Simulation summary

LDA gives Ti2NiAl3 (space group Pmm2, No. 25) a calculated E_gap of 0.00 eV.
r2SCAN predicts that GaAlPSb (space group Pmm2, No. 25) (ε_biax = +2% in the (010) plane) has a calculated E_gap of 0.28 eV.
PBEsol predicts that PdNi2 (space group Immm) (no spin) has a calculated E_gap of 0.00 eV.
HSE06@PBE gives CdHgBr2I2 (space group P-4m2) (+1.5% biaxial strain in the (001) plane) a calculated E_gap of 2.11 eV.
HSEsol predicts that a sheet of SnPtSe4 (on the lattice of SnPtS4) has a calculated E_gap of 1.17 eV.
HSE06 gives In6Ga2Te7S (space group Amm2) a calculated E_gap of 0.37 eV.
Measurements on In2O3 (cubic, Ia-3) find a band gap of 2.8 eV (direct). PBE gives indium oxide (space group C2/c, No. 15) a calculated E_gap of 1.29 eV.
PW91 gives Ga7AlP8 (space group P3m1, No. 156) a calculated E_gap of 1.46 eV.
optB88-vdW predicts that ZrAg (space group R-3m, No. 166) has a calculated E_gap of 0.00 eV.
PBEsol predicts that In4N2PSb (space group Cm) has a calculated E_gap of 0.00 eV.
PBEsol predicts that Mn3Fe3Sn2N2 (space group P-4m2, No. 115) (ε_biax = +0.8% in the (100) plane) has a calculated E_gap of 0.00 eV.
PBE0@PBE predicts that a two-dimensional structure of lead iodide has a calculated E_gap of 3.93 eV.
LDA predicts that HfF2Br2 (space group Cmmm, No. 65) has a calculated E_gap of 2.15 eV.
HSE06 gives a two-dimensional structure of HfTi2Se6 (with the lattice vectors of HfZr2Se6) a calculated E_gap of 0.97 eV.
In the lab, unstrained HfSiO4 (amorphous) shows a band gap of 6.0 eV. GW (G₀W₀@PBE) predicts that HfSiO4 (space group F-43m) (-2.25% biaxial strain in the (001) plane) has a calculated E_gap of 6.90 eV.
When BaTiO3 (P4mm) is measured, the band gap is 3.4 eV. GW (G₀W₀@PBE) gives tetragonal perovskite barium titanate a calculated E_gap of 3.33 eV.
HSE06@PBE gives KLiNb2S6 (space group R32, No. 155) (remark: doubtful: the gap is so narrow that the bands may be crossed or inverted) a calculated E_gap of 0.03 eV.
In experiments on SiC (P63mc), the band gap is 3.2 eV (2H). PBE gives 2H-silicon carbide (space group P63mc, No. 186) a calculated E_gap of 2.31 eV.
HSE06 predicts that a two-dimensional structure of MoPtSe2Te2 has a calculated E_gap of 0.00 eV.
HSE06@PBE predicts that CdMg2ZnO4 (space group Amm2, No. 38) (remark: doubtful: the k-points may have missed a band edge, or a crossing of bands) has a calculated E_gap of 3.03 eV.
HSE06@PBE predicts that Ga2Al2AsP3 (space group Fmm2, No. 42) (-1% axial strain in the [010] direction) has a calculated E_gap of 2.08 eV.
HSE06@PBE gives CdHgTe2 (space group P1) a calculated E_gap of 0.74 eV.
GW (G₀W₀@PBE) predicts that In4Se3S (space group P3m1, No. 156) has a calculated E_gap of 1.08 eV.
In experiments on CdF2 (Fm-3m), the band gap is 8.0 eV (approximate value). HSE06 gives cadmium fluoride (space group P42/mnm, No. 136) a calculated E_gap of 4.94 eV.
Measurements on YNbO4 (C2/c) find an optical gap of 4.1 eV (absorbance spectrum). GW (G₀W₀@PBE) gives YNbO4 (space group P-4m2) a calculated E_gap of 2.88 eV.
In the lab, unstrained Sn3SSe5 (alloy, P-3m1) shows an optical gap of 1.41 eV (300 K, piezoreflectance). HSE06@PBE predicts that Sn3SSe5 (space group R3, No. 146) (ε_biax = -0.75% in the (0001) plane) has a calculated E_gap of 1.11 eV.
r2SCAN gives TiWO5 (space group Pm) (+2% biaxial strain in the (001) plane, other dimensions held) a calculated E_gap of 1.67 eV.
PBEsol predicts that Sr2TiVO6 (space group P4/mmm, No. 123) has a calculated E_gap of 0.00 eV.
PBE0@PBE gives a sheet of GaS a calculated E_gap of 3.95 eV.
PBEsol predicts that CaAg2GeO4 (space group I-42m) (+0.8% uniaxial strain along [100]) has a calculated E_gap of 0.32 eV.
PBE0@PBE predicts that Ge3SSeTe (space group Cm, No. 8) ([010]–[001] shear strain: +4.5%) has a calculated E_gap of 1.19 eV.
GW (G₀W₀@PBE) predicts that In2Al2S3Se (space group Pm, No. 6) has a calculated E_gap of 2.06 eV.